DFT results

We ran HSE06 hybrid DFT on LaTiSbO₆ (space group P312, #149) and found that its theoretical band gap is 4.69 eV.

We ran HSE06 hybrid DFT on Li4PoO5 (space group P-1) and found that its theoretical band gap is 3.00 eV.

When Na₃TlIn₂Br₆ (space group C2/m, #12) is calculated with r2SCAN+rVV10, the theoretical band gap is 2.51 eV.

We ran HSE06 hybrid DFT on CsLiPbCl₆ (space group P312, #149) and found that its theoretical band gap is 2.96 eV.

When C14H14Sn (space group P-1) is calculated with HSE06 hybrid DFT, the theoretical band gap is 3.47 eV.

When Ag₃Sc₃ZrSe₈ (space group R-3m, #166) is calculated with HSE06 hybrid DFT, the theoretical band gap is 1.58 eV.

When CrVO₄ (space group Imma, #74) is calculated with HSE06 hybrid DFT, the theoretical band gap is 2.15 eV. As measured, CrVO4 (Cmcm) has an optical gap of 2.62 eV (from a Tauc plot for direct transitions, at room temperature, by optical absorption, on a pressed polycrystalline pellet).

When In₃HfF₉ (space group Cc, #9) is calculated with HSE06 hybrid DFT, the theoretical band gap is 2.99 eV.

When Rb₂ScPuO₆ (space group Fm-3m, #225) is calculated with HSE06 hybrid DFT, the theoretical band gap is 2.80 eV.

We ran HSE06 hybrid DFT on MgV₂O₂F₆ (space group P1, #1) and found that its theoretical band gap is 2.84 eV.

When Ba₂PtAu₆Zn (space group C2/m, #12) is calculated with HSE06 hybrid DFT, the theoretical band gap is 0.00 eV.

We ran GW (G0W0 from r2SCAN) on ilmenite CdTiO₃ (space group R-3, #148) and found that its theoretical band gap is 4.85 eV. Measurements on CdTiO3 (R-3) find a band gap of 4.03 eV (film, 174.85 nm, UV-Vis transmission).